Computed values

With GGA-PBE, we obtain for TaNb2VN4 in R3m, No. 160 (at 4.5 GPa) an a of 3.069 Å, a length of lattice vector c of 29.93 Å, a ρ_calc of 9.664 g/cm3, an average nearest-neighbor distance of 2.150 Å, a minimum first-shell distance around V of 2.074 Å and a distance from V to its farthest first-shell neighbor of 2.138 Å. Calculations on Mg3H4O5 in P-3m1, No. 164 (-1% uniaxial strain along [1-100]) with r²SCAN+D3(BJ) yield a calculated min. direct gap of 4.919 eV. With PBE0, we obtain for TiSiO4 in Cmmm, No. 65 a calculated bandgap energy of 3.5 eV. With PBE+D3, we obtain for Ag5PS4Cl2 in Amm2, No. 38 (+2% uniaxial strain along [001]) a harmonic mean of the directional hole effective masses of 1.440 m_0. With WC, we obtain for Pt2Ni2GeSi3 in Pm (+1.5% uniaxial strain along [100], other dimensions held) an electronic density of states near the Fermi level (within about 0.2 eV) of 0.265 states/eV per atom. Calculations on AlYO3 in P3m1 with GGA-PBEsol yield a ρ_calc of 4.606 g/cm3, an average nearest-neighbor distance of 1.964 Å, an a of 3.316 Å, a length of lattice vector c of 6.203 Å and an Al-site bond length averaged over the 7 nearest neighbours of 2.316 Å. In the lab, AlYO3 (perovskite, Pnma) shows a density of 5.37 g/cm³ (single crystal). Calculations on FeBiI in Pmn21, No. 31 (-0.75% uniaxial strain along [001]) with GGA-PBEsol yield a distance from Bi to its farthest first-shell neighbor of 2.662 Å. With GGA-PBE, we obtain for ZrWMo2Se2Te6 in Pm (at 4 GPa) an electronic density of states near the Fermi level (within about 0.4 eV) of 0.431 states/eV per atom. With PET-OMat-S (machine-learned potential), we obtain for CaPb2 in P63/mmc (-3% biaxial strain in the (0001) plane) (remark: doubtful: it relaxed to a cell whose proportions differ from the given one's by over 8%) an average volume per atom of 31 Å^3/atom. Calculations on LaYAl2O6 in I-42m, No. 121 with AM05 (remark: doubtful) yield a harmonic mean of the directional hole effective masses of 1.108 m_0. Calculations on WSSe in R3m, No. 160 with GW (G₀W₀@PBEsol) yield a calculated min. direct gap of 2.261 eV. In the lab, WSSe (alloy, P63/mmc) shows an optical gap of 1.77 eV (1 layer, micro-photoluminescence peak). With GGA-PBEsol, we obtain for MgZn in Fd-3m, No. 227 (remark: without LO-TO splitting) a maximum zone-center phonon frequency (no LO-TO splitting) of 278 cm-1. Calculations on a nanosheet of Ge2SSe (+2.4% biaxial strain in its plane) with r²SCAN yield an electron affinity of 3.4 eV. With GGA-PBE, we obtain for WC-type NbN in P-6m2, No. 187 (at 3 GPa) an electronic density of states near the Fermi level (within about 0.2 eV) of 0.114 states/eV per atom. With LDA, we obtain for HfO2 in P42/nmc, No. 137 (-2% biaxial strain in the (001) plane) a calculated min. direct gap of 4.573 eV. Experimentally, unstrained HfO2 (monoclinic, P21/c) has a smallest direct gap of 5.61 eV (powder, 300 K, diffuse reflectance). Calculations on CuZr in Pm-3m, No. 221 (+0.8% uniaxial strain along [110]) with MACE-MPA-0 (machine-learned potential) yield an average volume per atom of 18 Å^3/atom. With GGA-PBEsol, we obtain for GaAlPSb in P3m1, No. 156 (remark: without LO-TO splitting) a maximum zone-center phonon frequency (no LO-TO splitting) of 416 cm-1. With GGA-PBE, we obtain for AgIn in P4/mmm, No. 123 an average volume per atom of 21 Å^3/atom. Calculations on BiAs3Se2Te4 in Imm2, No. 44 with r²SCAN yield an electronic density of states near the Fermi level (within about 0.2 eV) of 0.530 states/eV per atom. Calculations on K2TaNbO6 in P4/mmm, No. 123 (+2.4% uniaxial strain along [001], other dimensions held) with GGA-PBE yield an elastic strain energy of 8.524 meV atom⁻¹ and a uniaxial stress (+ tensile, − compressive) of 8.364 GPa. Calculations on InGa3Al2P6 in Cm, No. 8 with GFN1-xTB (tight binding) yield a K_0 of 71 GPa. With MACE-MPA-0+D3(BJ) (machine-learned potential), we obtain for CdHg4S5 in I-4m2, No. 119 (remark: without LO-TO splitting) a maximum zone-center phonon frequency (no LO-TO splitting) of 264 cm-1. Calculations on WSi2 in Fm-3m, No. 225 with GGA-PBE yield an electronic density of states near the Fermi level (within about 0.2 eV) of 0.840 states/eV per atom and a relative energy E_rel vs. the MoSi2-type polymorph of 863.4 meV atom⁻¹. With GGA-PBEsol, we obtain for CoFe in P21/m a calculated bandgap energy of 0.0 eV. In the lab, CoFe (phase not stated) shows a band gap of 0 eV (metallic, no gap). With PW91, we obtain for ZnCr2S4 in Fd-3m, No. 227 (on the lattice of CdCr2S4) a calculated bandgap energy of 0.6 eV. With GGA-PBEsol, we obtain for MnZn in Pm-3m, No. 221 an average volume per atom of 13 Å^3/atom. In the lab, it shows a volume of 14.47 Å³/atom (diffraction). With GGA-PBEsol, we obtain for Ca4SeTe3 in P-4m2, No. 115 an electron effective mass m* of 0.29 m_0. Calculations on Cs2HfI6 in Fm-3m (+3% biaxial strain in the (110) plane) with RPBE yield an average volume per atom of 59 Å^3/atom. In experiments on unstrained Cs2HfI6 (Fm-3m), the volume is 43.46 Å³/atom (diffraction). Calculations on RbAuSe in Cmcm, No. 63 (+1.5% shear strain between [001] and [010]) with PBE0@PBE yield a calculated bandgap energy of 3.3 eV. Calculations on Co2B in I4/mcm, No. 140 with LDA yield a total magnetic moment per atom of 0.5 μB/atom. When Co2B (I4/mcm) is measured, the saturation moment per atom is 0.507 μB (printed per 3d atom). With r²SCAN, we obtain for HgTe in P3221 (+2.25% biaxial strain in the (0001) plane) an average volume per atom of 34 Å^3/atom. Experimentally, unstrained HgTe (F-43m) has a volume of 33.85 Å³/atom (diffraction). Calculations on body-centered cubic Mo with GGA-PBE yield an a of 3.162 Å, a ρ_calc of 10.08 g/cm3 and an average nearest-neighbor distance of 2.739 Å. As measured, it has a = 3.15 Å (bcc, 298 K) and a density of 10.2 g/cm³ (bcc, 298 K).